We ran LDA on SnCdTl₂Te₄ [I-42m, tetragonal] (-1.5% [110] uniaxial strain) (remark: doubtful: the gap is so narrow that the bands may be inverted) and found that its conduction-band effective mass is 0.16 m₀.

We ran PBE+U+D3(BJ)-ATM on AlCu₂ScO₄ [P-3m1, trigonal] and found that its bulk modulus B0 is 149 GPa.

When Zn5S3Se2 [R3m] (+3% biaxial strain in the (10-10) plane) is calculated with PBE, the atomic volume is 22 Å^3/atom.

We ran HSE06@PBE on ZrHfGe₂O₈ [P2, monoclinic] (+1% biaxial strain in (100), no Poisson relaxation) and found that its calculated Eg is 5.3 eV.

We ran PBEsol on SnGe₆Si [R3m, rhombohedral] (+2% biaxial strain in (11-20), no Poisson relaxation) and found that its mean nearest-neighbor separation is 2.491 Å, its shortest Sn–X distance (X in the first shell) is 2.564 Å and its distance from tin to the furthest atom in its first coordination sphere is 2.691 Å.

When In2AlP2As [Cm] is calculated with LDA, the harmonic average of the effective mass of holes over crystal directions is 0.177 m₀.

We ran PBE on WMo3 [R-3m] and found that its mean density of states in a window of roughly ±0.2 eV centred on EF is 0.570 states/eV per atom and its mean Fermi velocity ⟨vF⟩ is 7.550 10⁵ m/s.

When Sn₂LaKO₆ [P4/mmm, tetragonal] (initial space group Cm) is calculated with r²SCAN, the D_calc is 6.346 g/cm³, the mean nearest-neighbor separation is 2.183 Å, the cell parameter a is 4.050 Å, the cell length c is 8.158 Å and the minimum nearest-neighbour distance for Sn is 2.003 Å.

We ran PET-MAD-S 1.6 (machine-learned potential) on Nb8Ni2SnSi [P422] (+2.25% biaxial strain in the (110) plane) and found that its E_strained − E_unstrained is 13.90 meV/atom and its average of the two in-plane principal stresses (tension taken as positive) is 5.694 GPa.

When Pt₂SnS₃Se₃ [P3m1, trigonal] is calculated with LDA, the harmonic average of the effective mass of holes over crystal directions is 1.076 m₀.

When Fe₄ZnCoO₈ [F-43m, cubic] is calculated with r²SCAN, the net spin moment is 1.2 Bohr magnetons per atom. Measurements on Co0.5Zn0.5Fe2O4 (alloy, Fd-3m) find a saturation moment per atom of 0.8286 μB (nanostructure, 4 K, VSM to 10 T).

We ran MACE-MPA-0 (machine-learned potential) on Co₇Mo₃W₃ [R3m, rhombohedral] and found that its lowest zone-center optical phonon frequency (negative if imaginary) is 60.49 cm⁻¹.

When CoK₂Si₂O₆ [C222₁, orthorhombic] is calculated with PBE+U, the calculated Eg sampled on the k-grid (possibly larger than the full-zone gap, set to 0 when less than 0.1 eV) is 3.19 eV.

When Zr₂PbBaO₆ [Pmm2, orthorhombic] (-1.5% [001] uniaxial strain) is calculated with vdW-DF (remark: doubtful), the harmonic average of the effective mass of holes over crystal directions is 1.661 m₀.

When a sheet of PbO (+1% uniaxial strain along a shortest lattice vector) is calculated with r²SCAN, the lowest zone-center optical phonon frequency (negative if imaginary) is 30.97 cm⁻¹.

We ran LDA on cubic antiperovskite Li₃OCl ((111) in-plane biaxial strain of +0.75%) and found that its calculated minimum direct band gap is 4.628 eV.

When TiHfO₄ [Pmmm, orthorhombic] (-1.2% [100] uniaxial strain) is calculated with r²SCAN, the harmonic average of the effective mass of holes over crystal directions is 2.283 m₀, the E_strained − E_unstrained is 2.155 meV/atom and the uniaxial stress (tension positive) is -4.887 GPa.

We ran LDA on Zn3S2Te [P3m1] and found that its Debye temperature ΘD from the average sound velocity is 286.7 K.

When SnGe [P3m1, trigonal] is calculated with r²SCAN, the arithmetic mean of the Voigt and Reuss shear moduli is 30.98 GPa, the E_VRH is 77.71 GPa, the elastic modulus C11 is 93.52 GPa, the elastic modulus C12 is 32.94 GPa, the elastic modulus C13 is 27.11 GPa and the elastic modulus C33 is 113.6 GPa.

When MnCdTe₂ [P4/mmm, tetragonal] is calculated with PBEsol (remark: not the ground state), the D_calc is 7.013 g/cm³, the mean nearest-neighbor separation is 2.919 Å, the cell parameter a is 4.128 Å, the cell length c is 5.871 Å and the mean distance d_avg of the 6 nearest atoms from the Mn site is 2.924 Å.

When fluorite-type CoSi2 [Fm-3m] is calculated with PBEsol, the lowest zone-center optical phonon frequency (negative if imaginary) is 340.2 cm⁻¹.

We ran LDA on VSc₂N₃ [P-3m1, trigonal] (+2.4% [11-20] uniaxial strain) and found that its cell parameter a is 3.036 Å, its cell length c is 7.396 Å, its D_calc is 5.072 g/cm³, its mean nearest-neighbor separation is 2.115 Å, its shortest N–X distance (X in the first shell) is 2.060 Å and its distance from nitrogen to the furthest atom in its first coordination sphere is 2.198 Å.

When Sn₃Si₄C₃Ge₄ [R3m, rhombohedral] (at p = 2 GPa) is calculated with r2SCAN+rVV10, the calculated Eg is 0.0 eV.

When SiGe [I-4m2, tetragonal] is calculated with PBE, the atomic volume is 17 Å^3/atom.